Calculated properties

Compound, Space group, System, Functional, Remark, Result, experiment
ScZrSe, P4/nmm, "(100) surface, 11.3 Å film", GGA-PBEsol, -, surface energy 1.40 J/m2, -
ordered Si0.5Sn0.5(001), P4_322, "8.9 Å film, hydrogen-capped", vdW-DF-cx, -, ionization energy 4.96 eV, -
Ca3Si4Zn2, C2/m, -, HSE, doubtful: it includes the strain energy of another functional's geometry, energy of formation -0.43 eV/atom, -
Au5Ag4Ge, P4/mmm, "(101) surface, 11.4 Å film", r²SCAN, -, work function 4.59 eV, -
Ti6P2O, C2/m, -, GGA-PBEsol, -, calculated band gap 0.00 eV, -
LiMgInO3, Imm2, "(010) surface, 10.7 Å film", HSEsol, -, ionization energy 6.33 eV, -
ordered Ge0.1875Si0.8125, C2, "neutral vacancy on the Si sublattice (site 4 of 7), 48-atom cell, Ge-rich", HSE, doubtful: it includes the strain energy of another functional's geometry, defect formation energy 4.28 eV, -
BiNi2Sc4Zr, Fmmm, "Pb substitutional on Bi, 1 in 4", GGA-PBEsol, -, substitution energy 0.51 eV, -
MgSi2SrZn2, C2/m, -, GGA-PBEsol, -, volume 19.5 Å³/atom, -
Ge3La2Rh4Sc, C222, "Ga substitutional on Ge (8-fold site), 1 in 9", HISS, -, density of states within about 0.4 eV of the Fermi level 0.419 states/eV per atom, -
ordered GaP0.375As0.625, P2, -, r²SCAN, -, lattice constant a 7.893 Å; lattice constant b 5.587 Å; lattice constant c 8.815 Å, -
C2HfTa(110), P4/nmm, 9.0 Å film, HSE, -, calculated band gap 0.00 eV, -
NiSb2(001), Pa-3, 9.3 Å film, HSE, -, calculated band gap 0.00 eV, -
CuFSSr(100), P4/nmm, 5.8 Å film, HSE, -, surface energy 0.70 J/m2, -
ordered Ba0.5Sr0.5Mg2, F-43m, "neutral H interstitial, 24-atom cell, from the pure elements", SCAN+rVV10, doubtful: it includes the strain energy of another functional's geometry, defect formation energy -0.46 eV, -
Ce4CuPt3In2, Amm2, -, PET-OMat-S (machine-learned potential), -, transverse speed of sound in a polycrystal 1.806 km/s; elastic Debye temperature 211.4 K, -
AsFHfO4, C2/m, "Se substitutional on O (site 1 of 3), 1 in 16", GGA-PBEsol, -, substitution energy 3.28 eV, -
CN, Pnnm, "As substituting for C, 1 in 16", optB88-vdW, doubtful: it includes the strain energy of another functional's geometry, substitution energy 7.25 eV, -
Cu4In2ScTi, P4/mmm, -, HSE, -, density of states within about 0.4 eV of the Fermi level 0.255 states/eV per atom, -
In4Ir2Y3, P-6, -, SevenNet-0 (machine-learned potential), -, shear modulus (Hill average) 14.79 GPa; Young's modulus (Hill average) 41.83 GPa; elastic constant C11 100.2 GPa; elastic constant C12 66.35 GPa; elastic constant C13 77.53 GPa; elastic constant C33 88.64 GPa, -
W5As4, I4/m, "(110) surface, 20.3 Å film", r²SCAN+SOC, -, density of states within about 0.2 eV of the Fermi level 0.420 states/eV per atom, -
Co16FeRu3Zr4, P-43m, -, SOGGA11, doubtful: it includes the strain energy of another functional's geometry, energy of formation -0.15 eV/atom, -
In5AlN6, P3m1, "neutral In vacancy (site 4 of 5), 36-atom cell", r²SCAN, -, mean outward shift of the defect site's first shell of neighbours 0.205 Å; largest shift of a host atom 0.225 Å, -
MgNi3PdPt4, Fmm2, -, HSE, doubtful, energy of formation -0.42 eV/atom, -
AsCa2I, R-3m, -, r²SCAN+rVV10, -, volume 30.4 Å³/atom, volume = 31.10 Å³/atom (diffraction)
Al2GaPSb2, Imm2, -, GGA-PBEsol, -, volume 25.8 Å³/atom, -
InPd7, -, "(100) slab, about 8 Å thick, with Mg for the outermost In", r²SCAN, -, density of states within about 0.2 eV of the Fermi level 1.276 states/eV per atom, -
AlCNSi, P3m1, -, HSE, -, calculated band gap 4.44 eV, -
CuPd3Zn, Cmcm, -, GGA-PBEsol, without LO-TO splitting, top optical phonon 236 cm-1, -
AgAuSn4, C2/m, "As substitutional on Sn, 1 in 16", r²SCAN+rVV10, -, substitution energy 0.25 eV, -
barytocalcite BaC2CaO6, -, "Si substitutional on C (site 2 of 2), 1 in 8", HSE, -, calculated widest gap near the Fermi level 6.485 eV; calculated gap between filled and empty levels 6.485 eV, -
GaSi3Y3(100), Imm2, 9.7 Å film, r²SCAN, -, mean distance to the nearest neighbour 2.659 Å; distance between the film's outermost nuclei 8.380 Å; shortest distance between two atoms 2.336 Å, -